Simulation summary

r2SCAN+rVV10 run on Hf₂CrIn (P4/mmm, tetragonal), under uniaxial strain of +1.6% in the [100] direction finished: volume = 18.8 Å³/atom
PBEsol run on CaIn₂Se₄ (I422, tetragonal) finished: volume = 26.7 Å³/atom
SCAN+rVV10 run on Ta₅Ru₃ (Cmmm, orthorhombic) finished: volume = 15.8 Å³/atom
vdW-DF-cx run on CaCd₂Sb₂ (P3̄m1, trigonal), under 6 GPa pressure finished: volume = 25.5 Å³/atom [experiment: CaCd2Sb2 (P-3m1) at ambient pressure: volume 28.44 Å³/atom (diffraction)]
SevenNet-l3i5 (machine-learned potential) run on Au₂InAlS₂Se₂ (C2, monoclinic), -3% (010) biaxial strain finished: volume = 24.9 Å³/atom
MACE-MPA-0 (machine-learned potential) run on Hf₃ZrO (Pm3̄m, cubic) finished: volume = 18.0 Å³/atom
PET-OMat-S (machine-learned potential) run on rock-salt strontium oxide (Fm3̄m, cubic) finished: volume = 17.6 Å³/atom [experiment: volume 17.01 Å³/atom (diffraction)]
r2SCAN run on SbAsBi₆ (R3m, rhombohedral) finished: volume = 34.8 Å³/atom
PET-OMAD-S (machine-learned potential) run on Pt₂Cu₅Ni (I4/mmm, tetragonal), +1% (100) biaxial strain finished: volume = 12.3 Å³/atom
LDA run on CaZnGa (P63/mmc), at 0.5 GPa finished: volume = 19.5 Å³/atom
rVV10 run on AuSbS₃ (Cmc2₁, orthorhombic) finished: volume = 25.0 Å³/atom
r2SCAN run on Sc4SnB2Se (P-6m2) finished: volume = 18.7 Å³/atom
r2SCAN-L run on ZnTlAsSe (R3m, rhombohedral) finished: volume = 27.3 Å³/atom
HSE12 run on V₃Al (Pm3̄n, cubic) (remark: doubtful) finished: volume = 13.4 Å³/atom
rVV10 run on Hf₂TiSe₄S₂ (C2/m, monoclinic) finished: volume = 23.8 Å³/atom
PET-OMat-S (machine-learned potential) run on Al₃BP₄ (Amm2, orthorhombic) finished: volume = 18.5 Å³/atom
HSE06 run on LaPtGeN (P4/nmm) finished: volume = 17.4 Å³/atom
PET-OMAD-S (machine-learned potential) run on SnSi5 (I-4m2), +1.5% uniaxial strain along [001] finished: volume = 22.2 Å³/atom
PBEsol run on In₃AlPAs₃ (R3m, rhombohedral), under uniaxial strain of -3% in the [11̄00] direction finished: volume = 25.7 Å³/atom
r2SCAN run on SnGe3O8 (Cmmm) finished: volume = 10.0 Å³/atom
PBEsol+D3(BJ)-ATM run on InSn (P4/mmm, tetragonal) finished: volume = 25.0 Å³/atom
vdW-DF2 run on TaTi2N3 (P31m) finished: volume = 13.3 Å³/atom
r2SCAN run on ZnPbAs₂ (I4̄2d, tetragonal) finished: volume = 26.7 Å³/atom
PET-OMAD-S (machine-learned potential) run on calcium stannate (CaSnO₃) (R3̄, rhombohedral), -2% (0001) biaxial strain finished: volume = 13.0 Å³/atom [experiment: unstrained CaSnO3 (R-3): volume 13.29 Å³/atom (diffraction)]